formula & symmetry & system & functional & result & measured \\
\hline
CaBeAl2Si (calcium beryllium aluminum silicide) & I4mm & - & DFT-r2SCAN & volume 17 Å³ per atom & - \\
LaNiAs & P-6m2 & - & DFT-r2SCAN & magnetic moment 0.0 μB per atom & - \\
RbNaTa2O6 (rubidium sodium tantalum oxide) & R3m & - & DFT-r2SCAN & electronic permittivity by r2SCAN 4.75 & - \\
Lu3Ni2Ge3 (lutetium nickel germanide) & Cmcm & - & DFT-r2SCAN & computed band gap 0.0 eV & - \\
ScAlTa2O8 & Cm & - & DFT-r2SCAN & density 6.11 g/cm³; energy above competing phases 51 meV/atom; cohesive energy 7.15 eV/atom & - \\
Zr3As (zirconium arsenide) & I-4 & - & DFT-r2SCAN & magnetic moment 0.0 μB per atom & - \\
bismuth metaphosphate & P2_1/c & - & DFT-r2SCAN & static dielectric constant 11 & - \\
LiAgCrO4 (lithium silver chromium oxide) & I-4 & ISPIN = 1 & DFT-r2SCAN & volume 14 Å³ per atom & - \\
SrHg2 & Imma & - & r²SCAN, from the optical spectrum & plasma energy of the free electrons 3.91 eV & - \\
mercury difluoride & P4_2/mnm & - & DFT-r2SCAN & volume 17 Å³ per atom & HgF2 (Fm-3m): volume 14.17 Å³/atom (diffraction) \\
BaBeP (barium beryllium phosphide) & P-6m2 & - & DFT-PBEsol & magnetic moment 0.0 μB per atom & - \\
Li2Zn2Ge & I41/amd & - & DFT-PBEsol & phonon-limited resistivity at 300 K along the best direction 26.53 μΩ cm; ratio of the highest to the lowest resistivity by direction 1.41; phonon-limited resistivity at 77 K by Ziman's formula 5.49 μΩ cm; rise of the phonon-limited resistivity with temperature at 300 K 0.36 % per K; Drude lifetime of the electrons at 300 K 7.6 fs; plasma energy in PBEsol 4.69 eV & - \\
LiYCl4 (lithium yttrium chloride) & I4_1/a & - & TASK & computed band gap 6.1 eV & - \\
CdI2-type zirconium(IV) selenide & - & - & r²SCAN+rVV10 & volume 26 Å³ per atom & - \\
RaBeO2 (radium beryllium oxide) & Cmce & - & DFT-r2SCAN & density-of-states mass of the electrons 0.40 mₑ; electron mass in the lightest direction 0.31 mₑ; electron mass in the heaviest direction 0.48 mₑ; electrons' distance to the next band at their edge 0.20 eV; density-of-states mass of the holes 5.42 mₑ; hole mass in the lightest direction 0.84 mₑ & - \\
Zn2AlSbSe2 & P3m1 & - & r²SCAN+rVV10 & density 4.89 g/cm³; energy above competing phases 39 meV/atom; cohesive energy 3.14 eV/atom & - \\
Mg2PdSb (magnesium palladium antimonide) & Fm-3m & - & DFT-PBEsol & density 6.02 g/cm³; states at Fermi level 0.36 per eV per atom & - \\
Na3Al3(BO3)4 & I-43d & - & DFT-r2SCAN & electronic permittivity 2.31; lowest optical vibration -67 cm⁻¹; highest vibration at Γ, with the longitudinal shift 1412 cm⁻¹ & - \\
LaThN2Br & P3m1 & - & r²SCAN+rVV10 & computed band gap 1.8 eV & - \\
K2NbO3(OH) & Cm & - & HSE06, on the structure from r²SCAN & electronic permittivity in HSE06 3.42 & - \\
NaAlMoO5 & Cc & - & at 0 K, r²SCAN & largest clamped Pockels coefficient r 8.18 pm/V; largest clamped n³r 57.5 pm/V; clamped n³r over the permittivity along the field in the best direction 4.48 pm/V & - \\
ScNb2AlC2 & P63/mmc & - & DFT-r2SCAN & bulk modulus 178 GPa; shear modulus 138 GPa; Young's modulus 329 GPa & - \\
Rb2SCl6 & Fm-3m & - & r²SCAN+rVV10 & formation energy -1.3 eV per atom & - \\
intermetallic Li7BaZn & Pmm2 & - & DFT-PBEsol & volume 24 Å³ per atom & - \\